Calculated properties

* ilmenite-type ZnSiO3 [R-3, #148]: vdW-DF2 (remark: doubtful: it includes the strain energy of another functional's geometry) formation energy per atom -2.18 eV atom⁻¹ [measured: ZnSiO3 (phase not stated): formation enthalpy -1263 kJ/mol (298 K)]
* ordered Zr0.5Ti0.5O2 [P2_1/m, #11]: PBEsol (remark: doubtful: the cell's symmetry or starting geometry may have kept it from a lower structure) volume 11.4 Å³/atom
* Pb3TeO6 [Cmcm, #63], in the Pb3SeO6 lattice: PBE0@PBE calculated band gap 2.20 eV
* YScAlN3 [Amm2], at 12 GPa: r2SCAN distance from aluminum to the furthest atom in its first coordination sphere 2.244 Å, dilatation ΔV/V -6.372 %
* Sn5MgO6 [Cm, #8]: r2SCAN+D3(BJ) formation energy per atom -1.61 eV atom⁻¹
* V2TiNbO8 [Pm, #6]: MACE-MPA-0 (machine-learned potential) volume 11.2 Å³/atom
* CoO [Cmc2_1, #36]: PBE volume 11.4 Å³/atom [measured: CoO (Fm-3m): volume 9.65 Å³/atom (diffraction)]
* LiMgPdSn-type CoFeMnSi, in the RuFeCoSi lattice: LDA DOS within ~0.2 eV of EF 0.988 states/eV per atom, mean Fermi velocity ⟨vF⟩ 1.518 10⁵ m/s, spin polarization ratio near the Fermi energy 45.31 %, largest single-site spin moment (m_max) 2.401 μ_B [measured: unstrained CoFeMnSi (F-43m): ordered moment 2.22 μB (polycrystal, for Mn, 295 K, XMCD sum rules)]
* NaHS [P2_1/m, #11], [001]–[010] shear strain: +3.6%: GW (G₀W₀@PBE) calculated minimum direct energy gap 5.284 eV
* ordered Ba0.5Sr0.5Bi3 [P4/mmm, #123], -3% uniaxial deformation along [100], cell otherwise fixed: PBEsol σ (uniaxial, tension positive) -1.948 GPa
* ordered Cr2Ga0.5Al0.5C [P-6m2, #187], -1% (0001) biaxial strain: PBE out-of-plane strain normal to (0001) 0.665 %
* HfSSe, 2D sheet: r2SCAN valence band maximum below the vacuum level 6.16 eV
* Cd2Si2S3Te3 [C2/m]: LDA (remark: doubtful) DOS within ~0.2 eV of EF 0.325 states/eV per atom
* ReSTe [R3m, #160]: PBE+D3(BJ) elastic stiffness coefficient c13 33.81 GPa, elastic stiffness coefficient c33 65.39 GPa, elastic stiffness coefficient c44 8.02 GPa, polycrystalline Poisson's ratio ν (Hill average) 0.311
* SiO2 [Ama2, #40], +1% (100) biaxial strain: PBEsol static k value 3.9 [measured: unstrained SiO2 (phase not stated): static permittivity 4 (298 K)]
* ordered Na0.5Li0.5H [P4/mmm, #123], +2% (001) biaxial strain: PET-OMAD-S+D3(BJ) (machine-learned potential) ΔE vs. the undeformed cell 1.553 meV/atom, mean in-plane stress σ∥ (positive = tensile) 1.079 GPa